First-principles data

Within r2SCAN meta-GGA, MoCo5 [Cmmm] (-3% biaxial strain in the (100) plane) (remark: doubtful) is found to have an elastic strain energy of 18.02 meV/atom.
C6H8N2O3 [C2/c] (external pressure of 3 GPa) was studied in rVV10, where its volume per atom equals 7.8 Å^3/atom. Experiment gives C6H8N2O3 (C2/c) at ambient pressure a volume of 9.15 Å³/atom (120 K, diffraction).